In experiments on Ga2Se3 (Cc), the volume is 24.56 Å³/atom (diffraction). HSE06 hybrid DFT gives monoclinic digallium triselenide a V/N of 25.4 A^3/atom. PET-MAD-S 1.6 (machine-learned potential) gives HfZrGe2O8 in I-4m2 (-0.8% (100) biaxial strain) a V/N of 11.6 A^3/atom. DFT (PBEsol) predicts that Rb4K2Au4BrCl in Imm2 has a V/N of 31.3 A^3/atom. PET-MAD-S 1.6 (machine-learned potential) gives ZnCd4S2Se3 in R3m a V/N of 26.2 A^3/atom. AM05 gives KSe8 in I4/mmm a V/N of 35.6 A^3/atom. HSE06 hybrid DFT predicts that BaCa2Bi2 in P-3m1 has a V/N of 40.9 A^3/atom. Experimentally, unstrained SnSe (Fm-3m) has a volume of 27.27 Å³/atom (diffraction). r2SCAN meta-GGA gives NaCl-type tin(II) selenide (uniaxial [110] strain of -1.2%) a V/N of 27.1 A^3/atom. PET-OMat-S (machine-learned potential) predicts that VFe4AlSi2 in R-3m has a V/N of 11.0 A^3/atom. PET-OMat-S (machine-learned potential) gives CaCoCu2 in R3m a V/N of 17.8 A^3/atom. PET-MAD-S 1.6+D3(BJ) (machine-learned potential) predicts that CsRb2YI6 in R3 has a V/N of 51.7 A^3/atom. r2SCAN meta-GGA predicts that CaPd2As2P2 in Immm has a V/N of 20.8 A^3/atom. HSE06 hybrid DFT predicts that Fr2TlInCl6 in Fm-3m has a V/N of 35.4 A^3/atom.